ordered Na$_{0.5}$Li$_{0.5}$ScS$_2$ (space group P3m1, no. 156), (0001) in-plane biaxial strain of -4.5% | MN15-L | harmonic average of the effective mass of holes over crystal directions: 0.534 mₑ
ordered HfSn$_{0.5}$Ge$_{0.5}$O$_4$ (space group Imm2, no. 44) | TPSS (remark: doubtful: it includes the strain energy of another functional's geometry) | relative energy E$_{rel}$ (reference: Immm ordering): 25.79 meV atom⁻¹
moncheite (platinum ditelluride) | r2SCAN+D3(BJ) | volume: 24.7 Å³ per atom [experiment: volume = 24.43 Å³/atom (diffraction)]
K$_2$CaH$_4$ (space group I4/mmm, no. 139) | SevenNet-0 (machine-learned potential) (remark: without LO-TO splitting) | highest Γ-point phonon frequency: 1356 cm⁻¹
Sc$_4$Co$_2$Cu (space group R$\bar{3}$m, no. 166) | MACE-MPA-0 (machine-learned potential) | bulk modulus: 82 GPa
C5H4N2Se2 (space group P21/m), +2% biaxial strain in the (010) plane | r2SCAN+D3(BJ) | volume: 12.2 Å³ per atom
Al$_7$Sb$_5$As$_2$ (space group R3m, no. 160), at a pressure of 1.5 GPa | HSE06 | volumetric change: -2.335 %
Y$_3$Se$_2$ (space group R$\bar{3}$m, no. 166) | PBEsol | volume: 25.5 Å³ per atom
zinc-blende TiC (space group F-43m) | MS-B86bl | volume: 13.3 Å³ per atom [experiment: TiC (Fm-3m): volume = 10.13 Å³/atom (diffraction)]
Co3Zn (space group R-3m) | r2SCAN | density of electronic states g(E) within roughly 0.2 eV on either side of the Fermi level: 0.581 states/eV per atom | mean magnitude of the group velocity on the Fermi surface: 4.233 10⁵ m/s | spin polarization near the Fermi level: -52.96 % | largest local magnetic moment (spin contribution): 1.840 Bohr magnetons
Al$_2$GaS$_3$ (space group C2/m, no. 12) | revM06 | calculated bandgap: 4.00 eV
Lu$_2$CoGa$_8$ (space group P4/mmm, no. 123) | r2SCAN | lattice parameter along the a axis: 4.150 angstrom | c: 10.87 angstrom | mass density: 8.573 g/cm3 | mean nearest-neighbour (NN) spacing: 2.701 angstrom [experiment: a = 4.181, c = 10.903 Å (tetragonal Ho2CoGa8 type, powder XRD)]
Zr$_4$CoNiGe$_2$Si$_2$ (space group Cm, no. 8) | r2SCAN+rVV10 | density of electronic states g(E) within roughly 0.2 eV on either side of the Fermi level: 0.536 states/eV per atom
CsGaSe2 (space group C2/c) | HSE06 | conduction-band effective mass: 0.27 mₑ
Ba$_2$SrTi$_3$O$_9$ (space group Amm2, no. 38) | PBEsol | volume: 12.4 Å³ per atom
Ge$_5$CdSe$_4$Te$_2$ (space group Pmm2, no. 25) | r2SCAN | mass density: 5.960 g/cm3 | mean nearest-neighbour (NN) spacing: 2.837 angstrom | lattice parameter along the a axis: 3.724 angstrom | unit-cell edge length b: 11.87 angstrom | c: 6.599 angstrom | mean Cd-site bond distance (CN = 6): 2.991 angstrom
TmNiGe (space group P6$_3$/mmc, no. 194), using the TmAuGe cell parameters | HSE06 | net magnetization: 0.66 μB/atom
ordered Hf$_{0.5}$Zr$_{0.25}$Ti$_{0.25}$O$_2$ (space group C2/m, no. 12), (001) in-plane biaxial strain of +0.5% | optB88-vdW | calculated minimum direct band gap: 2.502 eV
Cr6SnP (space group Pm-3) | HSEsol | volume: 12.0 Å³ per atom
Ni$_5$In (space group Cmmm, no. 65), FM spin arrangement | PBEsol | lattice parameter along the a axis: 3.638 angstrom | unit-cell edge length b: 10.72 angstrom | c: 3.615 angstrom | mass density: 9.615 g/cm3 | mean nearest-neighbour (NN) spacing: 2.466 angstrom
InGa$_4$Al$_2$Sb$_7$ (space group R3m, no. 160), (0001) biaxial strain, ε$_∥$ = -4.5%, ε$_⊥$ = 0 | PET-OMAD-S (machine-learned potential) | ΔE vs. the undeformed cell: 47.47 meV atom⁻¹ | mean in-plane stress σ$_∥$ (positive = tensile): -6.331 GPa
Y$_5$Ti$_3$N$_8$ (space group R$\bar{3}$m, no. 166) | PET-OMat-S (machine-learned potential) | volume: 12.5 Å³ per atom
Fe$_2$Pd$_3$Pt$_2$Ni (space group Pmm2, no. 25) | r2SCAN | net magnetization: 1.03 μB/atom
USbBi (space group P4/nmm, no. 129), (001) in-plane biaxial strain of +2.4% | HSE06 | net magnetization: 0.00 μB/atom